Simulation summary

compound; space group; system; method; mean atomic volume [Å³/atom]; observed
GeSi4C4Sn; I-4; -; r2SCAN+D3(BJ); 13.0; -
Ru2B3; P63/mmc; -1% biaxial strain in the (11-20) plane; r2SCAN; 9.3; unstrained Ru2B3 (P63/mmc): volume = 9.36 Å³/atom (diffraction)
C7H5As; Pc; -; HSE06+D3; 12.9; -
Hf4Pt2In5; P2/m; -0.75% biaxial strain in the (001) plane; PET-OMAD-S (machine-learned potential); 20.4; -